Calculated properties

trigonal CdZnS2 in P3m1, trigonal / HSE06@PBE / theoretical smallest valence-to-conduction band gap at the same k-point: 2.333 eV
monoclinic Ba2LaNbO6 in C2/m, monoclinic, (001)-plane biaxial strain: -3%, cell clamped out of plane / PBEsol / mean nearest-neighbor separation: 2.138 angstrom / minimum first-shell coordination distance d_min of O: 1.971 angstrom / longest O bond length in the first coordination shell: 1.976 angstrom
ScSbS3, sheet / HSE06 / theoretical energy band gap: 1.89 eV
hexagonal HfSiC2 in P63mc, hexagonal / PBEsol / theoretical smallest valence-to-conduction band gap at the same k-point: 0.995 eV
hexagonal SnMoSe4 in P-6m2, hexagonal / r2SCAN / DOS within ~0.2 eV of EF: 0.235 states/eV per atom
MnCoNi6 in P4/mmm, +3% uniaxial strain along [001] / LDA / magnetic moment: 1.07 μB/atom
rhombohedral KRbMn2O3 in R-3m, rhombohedral / PBEsol (remark: not the ground state) / magnetic moment: 1.13 μB/atom
Ta2ReMoP4 in P3m1 / PET-OMat-S (machine-learned potential) / lowest optical phonon frequency at Γ (imaginary shown as negative): 91.89 cm-1
Ta2NbWC4 in P-6m2, -3% biaxial strain in the (0001) plane / PBE / volume per atom: 10.7 Å3/atom
Pd2CoAl in P3m1, at 2.5 GPa / PBEsol / volume per atom: 13.3 Å3/atom
rutile GeO2 in P42/mnm, tetragonal / GW (G₀W₀@PBE) / theoretical energy band gap: 3.11 eV [observed: band gap = 4.68 eV (rutile, 10 K, optical absorption)]
B2 LiHg / PBE+D3(BJ) / elastic modulus C44: 34.33 GPa / νH: 0.264 / longitudinal wave velocity of the polycrystalline aggregate: 2.723 km/s / aggregate shear-wave velocity VS: 1.541 km/s / Debye temperature ΘD from the average sound velocity: 197.9 K
cubic Cd2Ta2O7 in Fd-3m, cubic, (110)-plane biaxial strain: +4.5%, cell clamped out of plane / PBEsol / mean nearest-neighbor separation: 2.082 angstrom / minimum first-shell coordination distance d_min of O: 1.961 angstrom / longest O bond length in the first coordination shell: 2.354 angstrom
SnAs2Se2Te2, free-standing 2D crystal, fixed SnSb2Se2Te2 cell / rVV10 / mean nearest-neighbor separation: 2.890 angstrom / separation of the outermost nuclei along the surface normal: 10.38 angstrom / As-site bond length averaged over the 6 nearest neighbours: 2.932 angstrom
trigonal Cs5RbBr6 in P-3m1, trigonal / PBEsol / G_Hill: 5.82 GPa / E_VRH: 15.16 GPa / elastic modulus C11: 20.12 GPa / elastic modulus C12: 7.29 GPa / elastic modulus C13: 10.66 GPa
tetragonal Sr2MnCoO6 in P4/mmm, tetragonal, [100], [001] shear strain component = +3.6% / PBE / DOS within ~0.2 eV of EF: 0.605 states/eV per atom / electron spin polarization in an energy window around EF: 3.04 % / largest single-site spin moment (m_max): 2.544 Bohr magnetons / ΔE vs. the undeformed cell: 4.555 meV per atom / shear component of the stress tensor: 3.578 GPa
MgZn5O6 in R3, +1% biaxial strain in the (0001) plane / vdW-DF-cx / direction-averaged hole mass mh (harmonic mean): 0.588 m_0
rhombohedral CdZnSe2 in R3m, rhombohedral / PET-MAD-S 1.6 (machine-learned potential) / elastic modulus C44: 17.67 GPa / νH: 0.331 / longitudinal wave velocity of the polycrystalline aggregate: 3.832 km/s / aggregate shear-wave velocity VS: 1.924 km/s / Debye temperature ΘD from the average sound velocity: 217.8 K
alpha-WO3 in P4/nmm, tetragonal, (001) biaxial strain, ε = +0.8% / WC (remark: without LO-TO splitting) / highest-frequency Γ mode without LO–TO splitting: 1013 cm-1
LiFeS2O8 in C2/m, -1.5% biaxial strain in the (100) plane / SevenNet-l3i5 (machine-learned potential) / ΔE vs. the undeformed cell: 1.528 meV per atom / average in-plane stress (σxx + σyy)/2 (tensile > 0): -1.398 GPa
LiLaTi2O6 in I-42m, at 3 GPa / mBJ / electron effective mass: 0.96 m_0
tetragonal LaGeAs in I-4m2, tetragonal / LDA / DOS within ~0.2 eV of EF: 0.494 states/eV per atom
tetragonal Sr2ZnOsO6 in P4/mmm, tetragonal / PBEsol (remark: doubtful: it includes the strain energy of another functional's geometry) / E_form: -1.93 eV/atom
GeSe, free-standing 2D crystal / HSE06@PBE / theoretical smallest valence-to-conduction band gap at the same k-point: 1.558 eV